Na2SbB3O8 (P21/c): theory against experiment

Volume. Calculations give 11.03 Å³/atom with r²SCAN. In the lab it is 11.00 Å³/atom (293 K, diffraction).